Simulation summary

According to r²SCAN+rVV10, BaAsS3 (space group P21/c, monoclinic) (absolute temperature 300 K) has a phonon frequency at which cumulative κ_lat reaches 50% of the total of 26 cm⁻¹ and a phonon frequency at which cumulative κ_lat reaches 90% of the total of 61 cm⁻¹. At the DFT (PBEsol) level, Co2FeGa (space group P4/mmm) shows an a-axis resistivity at 300 K of 12 μΩ·cm and a resistivity ρc at T = 300 K of 9.7 μΩ·cm. In the lab, Co2FeGa (Fm-3m) shows a resistivity of 20 μΩ cm (polycrystal, 295 K, DC four-terminal).